Simulation summary

According to DFT (r2SCAN), beta-GaSe (P63/mmc) has a r2SCAN electronic dielectric constant of 6.79. In the lab, GaSe (P63/mmc) shows an electronic permittivity of 5.76 (hexagonal, along c).
According to DFT (r2SCAN), the (105) surface of Sc2SnO2 (I4/mmm) has a work function of 3.85 eV.
At the DFT (r2SCAN) level, Ta4MoFe (Cmmm) shows a maximum on-site magnetic moment of 1.63 Bohr magnetons, a volume magnetization μ_0M of 0.00 T, a magnitude of the spin polarisation of the Fermi-level density of states of 0.00 % and an E(lowest non-FM order) − E(FM) of -18 meV per magnetic atom.
According to hybrid DFT (HSE06), Lu6WO12 (R-3) has a calculated band gap of 4.29 eV.
According to r2SCAN+rVV10, Nb3AlC2 (P63/mmc) has a K_0 of 217 GPa.
According to DFT (r2SCAN), a Mo2AlGe3(2-1-11) slab (P3212) has a surface energy per unit area of 1.94 J/m².
At the the study of a defect (r2SCAN+rVV10, along one configuration coordinate) level, an Ag-for-Mg substitution (Ag_Mg) in ordered Mg0.25Cd0.75Te (P-43m) shows a full width at half-maximum (FWHM) of the defect-related PL band at 300 K of 0.23 eV and a Huang–Rhys parameter S of the defect center of 13.2.
According to HSEsol, Cd8Al8Sb7PTe8 (P1) has a calculated E_g (with SOC) of 1.50 eV, a mass per unit volume of 5.16 g/cm^3 and an energy above the lowest-energy combination of other phases of 36 meV/atom.
According to hybrid DFT (HSE06), NH4Be2(BO3)F2 (R3) has a calculated band gap of 8.07 eV. In the lab, NH4Be2(BO3)F2 (R32) shows an optical gap of 8.12 eV (UV absorption edge).
At the RPBE level, the (40-1) surface of Pd16B3 (C2/c) shows a surface energy per unit area of 1.20 J/m².
According to r2SCAN+rVV10, LuMgCrS4 (Imma) has a shear modulus μ of 29 GPa and a Young's modulus of elasticity of 78 GPa.
At the DFT (r2SCAN) level, a LaZn3Ge(010) slab (Cmcm) shows an adsorption energy of the undissociated NH3 molecule with the r²SCAN meta-GGA of -0.76 eV.
According to DFT (r2SCAN), ordered Cd0.2Zn0.8S (I-4) has a shear modulus μ of 31 GPa and a Young's modulus of elasticity of 81 GPa.
According to r2SCAN+rVV10, an ilmenite-type ZnTiO3(10-17) slab (R-3) has a surface energy per unit area of 1.07 J/m².
At the the study of doping limits (r2SCAN+rVV10, against HSE06's band edges) level, AgAlSnSe4 (I-4) shows an n-type doping limit below the CBM of 0.70 eV and a p-type dopability limit above the valence band edge of 0.56 eV.
At the DD-r2SCANH with spin-orbit coupling level, BaMg2Sb2 (P-3m1) shows an offset of the lowest direct gap above the band gap computed with DD-r²SCANH of 0.87 eV.